Calculated properties

crystal; symmetry; method; remark; calculated energy band gap [eV]; experimental value
Cd1 P4; #14; r2SCAN+rVV10; -; 0.52; band gap = 1.15 eV (monoclinic, polycrystal, thermal gap from electrical measurements, resistivity and Hall constant)
Fe1 Ga1 O3; #148; HSE; -; 3.43; Fe1 Ga1 O3 (Pna21): band gap = 2.7 eV (approximate value, photocatalyst powder)
Ca2 Cd1 N2; #139; r2SCANh; -; 0.88; -
Ni7 Pd1 S16; #148; r²SCAN; -; 0.18; -
F1 Na1; #216; HSE; -; 7.66; F1 Na1 (phase not stated): band gap = 11.5 eV (single crystal, direct)
Ba7 Ga32 O56 Sr1; #5; HSE; -; 4.24; -
CdSb2O6; P-31m; HSE; -; 3.50; optical gap = 3.48 eV (at an unstated temperature, from a diffuse-reflectance Tauc plot, on a powder)
Cu1 Si2 Zr2; #12; r²SCAN; -; 0.00; -
Bi4Ge3O12; I-43d; r2SCANh; -; 4.97; band gap = 4.1 eV (eulytite, 298 K, approximate value)
CuPt-ordered Ga₀.₅Al₀.₅As; #160; DD-r2SCANH with spin-orbit coupling; -; 1.72; -
ordered Mg₀.₆Hg₀.₄Se; #5; HSE; -; 1.99; -
Pd1 Se1 Te1; #156; r2SCAN+rVV10; -; 0.00; -
Ba2Sb2S5; Pca21; r2SCAN+rVV10; -; 1.41; -
Cl1 Sb5 Sr8; #82; G0W0 with spin-orbit coupling; -; 1.73; -
wadsleyite (Mg2SiO4); Imma; HSE; -; 6.67; Mg2SiO4 (forsterite, Pnma): band gap = 8.7 eV (300 K, normal-incidence specular reflectance)
sulvanite-type Cu3VTe4; P-43m; DD-r2SCANH with spin-orbit coupling; -; 1.12; -
Pb11InSn4Te16; Cm; HSEsol; -; 0.00; -
CuMgInTe3; Cm; r2SCAN+rVV10; -; 0.84; -
ordered In₀.₇₅Ga₀.₂₅Sb; #215; HSE; -; 0.40; -
Ba1 Ca1 Ge1; #62; G0W0 with spin-orbit coupling; -; 0.75; -
Cu3AsSeS3; Cm; HSE; -; 0.40; -
columbite-type SnO₂; -; an optimally tuned hybrid with spin-orbit coupling; -; 3.79; SnO2 (Pbcn): band gap = 3.74 eV (film, optical transmission)
Rb2Au3Ga2; P21/c; r²SCAN; -; 0.00; -
NaV3O8; P21/m; DD-RSH-CAM; -; 5.02; -
Ca1 O6 V3; #71; r²SCAN; -; 0.00; -
Mn3 Mo1 Ni12; #229; r²SCAN; -; 0.00; -
rock salt EuO; -; HSE; -; 0.00; band gap = 1.12 eV
Ag2 Mg1 S4 Si1; #7; TASK; -; 3.60; -
C2 Ca1 O6 Sr1; #26; G0W0 with spin-orbit coupling; -; 8.31; -
Ca2 La1 O6 Ru1; #7; HSE; -; 2.85; -
MgCoGe; P4/nmm; r²SCAN; -; 0.00; -
Al4 Tb1; #74; r²SCAN; 4f levels left out; 0.00; -